ordered Sr₀.₅Ca₁.₅Ag₃In (R3m, rhombohedral) / GGA-PBEsol / c33: 98.14 GPa / c44: 19.85 GPa / ν (Hill average): 0.327 / polycrystalline P-wave velocity: 3.689 km/s / speed of sound (shear waves, polycrystal): 1.869 km/s / elastic Debye temperature θD: 220.5 K
cadmium oxide (CdO) (P6₃mc, hexagonal) / PET-OMat-S (machine-learned potential) (remark: without LO-TO splitting) / highest optical phonon frequency at Γ: 441 1/cm [expt.: CdO (rocksalt, Fm-3m): highest zone-centre phonon = 262 cm⁻¹ (infrared measurements)]
Al₆P₃AsSb₂ (P3m1, trigonal), uniaxial strain ∥ [0001]: +0.5% / DFT-LDA (remark: doubtful: the gap is so narrow that the bands may be crossed or inverted) / calculated lowest direct bandgap: 0.105 eV
NbRu₂Pt (P4/mmm, tetragonal), [100]–[001] shear strain: +2.25% / HSE / softest optical mode frequency at q = 0 (negative if unstable): 115.1 1/cm